DFT results

Crystal & Space group & System & Method & Remark & Result & experimental value \\
\hline
Ca6AuZn5 & C2/m & Al substituting for Zn (next to 8 Ca), 1 in 15 & r²SCAN & - & substitutional energy -0.01 eV & - \\
Y$_{2}$Mn$_{2}$Ga$_{2}$B & C2/m, #12 & - & r²SCAN & - & length of lattice vector a 10.43 Å; cell length b 3.752 Å; c-axis lattice parameter 7.099 Å; density ρ 6.240 g cm⁻³; mean distance to the closest neighbouring atom 2.287 Å; ∠(a, c) of the conventional cell 123.0 deg & - \\
Mg$_{3}$RhPt$_{2}$ & P$\bar{3}$m1, #164 & - & BLYP & - & DOS near E$_{F}$ (about ±0.4 eV) 0.235 states/eV per atom & - \\
ZnSn4 & Ccce & (001) surface, 9.8 Å film & WC & - & WF 4.11 eV & - \\
delta′-Ti2N & I41/amd & Ag substituting for Ti, 1 in 20 & HSE & - & substitutional energy 3.98 eV & - \\
Ca$_{4}$LuB$_{3}$O$_{10}$ & Cm, #8 & neutral O vacancy (site 4 of 6), 36-atom host supercell, chemical potentials taken from the elemental phases & r²SCAN+D4 & - & E$_{form}$ 6.68 eV & - \\
ordered In$_{0.25}$Ga$_{0.75}$Te$_{0.25}$Se$_{0.75}$ & P1, #1 & - & revPBE0 & - & calculated widest DOS gap near the Fermi level E$_{F}$ 1.543 eV; calculated energy gap between occupied and unoccupied states 1.543 eV & - \\
Au$_{4}$GaSnSb$_{2}$ & I4/mmm, #139 & neutral antisite Sb on the Au sublattice (next to 1 Ga, 4 Sb and 1 Sn), supercell of 32 atoms & r²SCAN & - & mean outward displacement of first-shell atoms from the defect site 0.097 Å; displacement d$_{max}$ of the most displaced host atom 0.136 Å & - \\
MnB4 & Pnnm & - & HISS & - & V/N 7.0 Å³/atom & MnB4 (C2/m): volume 7.33 Å³/atom (diffraction) \\
ordered FeSi$_{0.75}$Ge$_{0.25}$ & Im$\bar{3}$m, #229 & - & SCAN & doubtful & DOS near E$_{F}$ (about ±0.4 eV) 0.391 states/eV per atom & - \\
MgSnP$_{2}$O$_{8}$ & C2/m, #12 & Pb on the Sn site, 1 of 4 replaced & GGA-PBEsol & - & calculated energy gap between occupied and unoccupied states 1.742 eV & - \\
YCu4P2 & P42/mnm & (001) surface, 7.5 Å film & OFR2 & - & calculated E$_{gap}$ 0.00 eV & - \\
Al$_{4}$Zr$_{2}$C$_{5}$ & R$\bar{3}$m, #166 & Mo on the Zr site, 1 of 6 replaced & HSE & - & DOS near E$_{F}$ (about ±0.4 eV) 0.135 states/eV per atom & - \\
Ag$_{8}$Sb (100) & I4/mmm, #139 & slab thickness = 8.7 Å & GGA-PBEsol & - & DOS near E$_{F}$ (about ±0.2 eV) 0.244 states/eV per atom & - \\
TaMoS$_{3}$Se & Cm, #8 & free-standing 2D crystal, number of layers: 3 & r²SCAN & doubtful & WF 5.94 eV & - \\
RuCo$_{5}$Cu$_{2}$ & P$\bar{6}$m2, #187 & Ni on the Cu site, 12.5% Ni doping & SOGGA & - & DOS near E$_{F}$ (about ±0.4 eV) 1.026 states/eV per atom; spin polarisation in the vicinity of the Fermi level -35.53 %; total spin magnetic moment of the cell 31.84 μ_B; maximum local spin moment 1.599 μ_B & - \\
La$_{3}$In$_{2}$ & - & (010)-cut slab, with a thickness of about 7 Å & v2-sregTM & - & calculated E$_{gap}$ 0.00 eV & - \\
RhNi$_{4}$Cu$_{4}$ (110) & I4/mmm, #139 & slab thickness = 10.7 Å & GGA-PBEsol & - & DOS near E$_{F}$ (about ±0.2 eV) 1.390 states/eV per atom; spin polarisation in the vicinity of the Fermi level -39.42 %; maximum local spin moment 0.541 μ_B & - \\
SrNi$_{2}$Ga$_{2}$ & I4/mmm, #139 & - & N12 & - & DOS near E$_{F}$ (about ±0.2 eV) 0.691 states/eV per atom & - \\
BeZnCd$_{4}$Te$_{6}$ & Cm, #8 & - & PET-MAD-S 1.6 (machine-learned potential) & - & B$_{0}$ 42 GPa & - \\
NaPrO$_{2}$ (001) & I4$_{1}$/amd, #141 & slab thickness = 5.4 Å & r²SCAN+SOC & - & CBM depth below vacuum 1.75 eV & - \\
Ca$_{2}$BiSbO$_{6}$ & R$\bar{3}$, #148 & Sn on the Sb site, 1 of 4 replaced & HSE & - & calculated widest DOS gap near the Fermi level E$_{F}$ 3.142 eV; calculated energy gap between occupied and unoccupied states 0.000 eV & - \\
Ti$_{2}$TaSb (110) & P4/mmm, #123 & slab thickness = 7.3 Å & r²SCAN & - & surface formation energy 1.54 J m⁻² & - \\
Ag5Te2Se & C2/c & - & PET-MAD-S 1.6 (machine-learned potential) & - & heat of formation -0.05 eV/atom & - \\